First-principles data

With GGA-PBEsol, we obtain for Al2AsSbO8 (Cmmm) (remark: without LO-TO splitting) a highest Γ-point phonon frequency of 834 cm^-1.
Calculations on Zr2Si (I4/mcm) with AM05 yield a density of states within about 0.2 eV of the Fermi energy of 0.507 states/eV per atom.
With r²SCAN, we obtain for MgTiRhAl (F-43m) a hole effective mass (harmonic mean over directions) of 0.980 m_e, a Hill-averaged shear modulus GH of 67.97 GPa, an isotropic Young's modulus in the Voigt–Reuss–Hill (VRH) scheme of 175.7 GPa, a C11 of 187.1 GPa and a C12 of 118.1 GPa.
With GGA-PBEsol, we obtain for Al3NPAs (P3m1) a C44 of 36.90 GPa, a ν_VRH of 0.323, a Vickers hardness predicted by an empirical model of 5.699 GPa, a polycrystalline P-wave velocity of 6.756 km s⁻¹, a transverse acoustic velocity vT in polycrystalline form of 3.454 km s⁻¹ and a ΘD (elastic) of 443.1 K.
Calculations on CuAgPb2N2O2 (Pm) with GGA-PBEsol yield a V/N of 18 Å³/atom.
With GGA-PBEsol, we obtain for TiNbCr4 (F-43m) a wavenumber of the lowest-lying optical phonon at the Brillouin zone centre (negative if imaginary) of 208.8 cm^-1.
Calculations on PdBr4 (I41md) with MS-B86bl (remark: doubtful: it relaxed to a cell whose proportions differ from the given one's by over 8%) yield a density of states within about 0.2 eV of the Fermi energy of 0.908 states/eV per atom.
With GFN1-xTB (tight binding), we obtain for In3Ga2AlN6 (P3m1) (remark: without LO-TO splitting) a highest Γ-point phonon frequency of 524 cm^-1.
With HSE, we obtain for Pb3MgPtTe5 (R3m) a V/N of 30 Å³/atom.
With MACE-MPA-0 (machine-learned potential), we obtain for Ca6Se3Te2S (C2/m) a Hill-averaged shear modulus GH of 28.95 GPa, an isotropic Young's modulus in the Voigt–Reuss–Hill (VRH) scheme of 70.91 GPa, a highest Γ-point phonon frequency of the simulation cell of 229.1 cm^-1, an energy of mixing ΔE_mix (reference states: Ca2SeTe and Ca2SeS, both in space group R-3m) of 17.96 meV/atom, a ν_VRH of 0.225 and a polycrystalline P-wave velocity of 4.652 km s⁻¹.
Calculations on Ta5Nb3Pt2 (Amm2) with MACE-MPA-0 (machine-learned potential) yield a formation energy from the elements of -0.2 eV atom⁻¹.
With PET-MAD-S 1.6 (machine-learned potential), we obtain for CuIn3P2Te2 (P-4m2) a bulk modulus K of 56 GPa.
Calculations on SbAlO2S (P4mm) with LMBJ yield a me* of 0.46 m_e.
Calculations on Hf3Zr2TiAu3Cu3 (Cmm2) with vdW-DF-cx yield a density of states within about 0.4 eV of the Fermi energy of 0.548 states/eV per atom.
Calculations on MoGe2 (P6222) with HSE (remark: without LO-TO splitting) yield a highest Γ-point phonon frequency of 268 cm^-1.
With HSE, we obtain for SrPdMnSiGe (C2) a calculated band gap of 0.0 eV.
In the lab, BN (hexagonal (layered), P63/mmc) shows a smallest direct gap of 6.42 eV (film, 300 K, photocurrent excitation spectroscopy). Calculations on r-BN (R3m) (at 1 GPa) with LDA yield a calculated lowest direct bandgap of 4.615 eV.
Calculations on Sc2PbHfO6 (R3) with vdW-DF3-opt1 yield a wavenumber of the lowest-lying optical phonon at the Brillouin zone centre (negative if imaginary) of 82.31 cm^-1.
Calculations on TlGaAlP3 (P3m1) with GGA-PBEsol (remark: without LO-TO splitting) yield a highest Γ-point phonon frequency of 433 cm^-1.
Calculations on YVO4 (I41/amd) with LDA yield a formation energy from the elements of -3.3 eV atom⁻¹.
Calculations on Ba2AlTaO6 (Fm-3m) with SevenNet-0+D3(BJ) (machine-learned potential) yield a formation energy from the elements of -3.1 eV atom⁻¹.
With PBEsol0+SOC, we obtain for ordered In0.5Al0.25Ga0.25P0.5Sb0.5 (Pm) a calculated band gap of 1.2 eV.
Calculations on MgNi3S4 (P-43m) with HSE yield a wavenumber of the lowest-lying optical phonon at the Brillouin zone centre (negative if imaginary) of 79.76 cm^-1.
Calculations on RbKPdBr4 (Pmmm) (at 1.5 GPa) with PET-MAD-S 1.6 (machine-learned potential) yield a wavenumber of the lowest-lying optical phonon at the Brillouin zone centre (negative if imaginary) of 65.77 cm^-1.
With PET-OMat-S (machine-learned potential), we obtain for LiTaTe2 (P63/mmc) a Hill-averaged shear modulus GH of 36.20 GPa, an isotropic Young's modulus in the Voigt–Reuss–Hill (VRH) scheme of 87.37 GPa, a C11 of 102.4 GPa, a C12 of 27.57 GPa, a C13 of 29.28 GPa and a C33 of 74.18 GPa.
With PET-OMat-S (machine-learned potential), we obtain for NiIr7 (Fm-3m) a bulk modulus K of 309 GPa.
With SG4, we obtain for GaSH (P-6m2) a calculated band gap of 0.0 eV.
Calculations on LaY2LuO6 (P3m1) ((0001) in-plane biaxial strain of -1.5%, no out-of-plane cell relaxation) with GGA-PBEsol yield a wavenumber of the lowest-lying optical phonon at the Brillouin zone centre (negative if imaginary) of 71.91 cm^-1, a mean high-frequency relative permittivity of 4.686, an orientationally averaged refractive index in the long-wavelength limit of 2.165 and a double refraction (ne − no) of -0.037.
Calculations on ordered Sn0.375Ge0.25Si0.375 (P3m1) (under 0.5 GPa) with LDA yield a V/N of 25 Å³/atom.
Calculations on Ti2B (R3m) with MACE-MPA-0 (machine-learned potential) yield a V/N of 13 Å³/atom.
Calculations on Na2TiTeO6 (R3) with r²SCAN yield a unit-cell edge length a of 5.224 Å, a c-axis length of 15.69 Å, a mass per unit volume of 4.264 g cm⁻³, a mean nearest-neighbour (NN) spacing of 1.994 Å and a mean nearest-neighbour (NN) distance of sodium for a coordination number of 6 of 2.403 Å.
With PET-MAD-S 1.6 (machine-learned potential), we obtain for Al3NP2 (P63mc) a C44 of 51.65 GPa, a ν_VRH of 0.264, a Vickers hardness predicted by an empirical model of 8.274 GPa, a polycrystalline P-wave velocity of 8.156 km s⁻¹, a transverse acoustic velocity vT in polycrystalline form of 4.617 km s⁻¹ and a ΘD (elastic) of 595.8 K.